PBEsol predicts that cubic InPd2Zn in #225 has a mean atomic volume of 15.5 Å³/atom.
MACE-MPA-0 (machine-learned potential) gives trigonal CdMg2O6Zn3 in #156 a mean atomic volume of 10.5 Å³/atom.
PBEsol predicts that tetragonal KNa2Se4V in #121 has a mean atomic volume of 28.6 Å³/atom.
HSE06 gives orthorhombic OSiSr3 in #74 a mean atomic volume of 25.6 Å³/atom. In experiments on OSiSr3 (Pnma), the volume is 25.54 Å³/atom (diffraction).
PBEsol predicts that LiNbO3-type MgO3Ti (-1% biaxial strain in the (10-10) plane) has a mean atomic volume of 10.0 Å³/atom. In experiments on unstrained MgO3Ti (R-3), the volume is 10.26 Å³/atom (diffraction).
CHGNet 0.3.0 (machine-learned potential) predicts that HgIn4Sb4S in R3m (-1% uniaxial strain along [1-100]) has a mean atomic volume of 34.3 Å³/atom.
LDA predicts that cubic CHf3Si in #221 has a mean atomic volume of 16.4 Å³/atom.
HSE06+D3(BJ) gives HfTi2S6 in P-31m a mean atomic volume of 19.0 Å³/atom.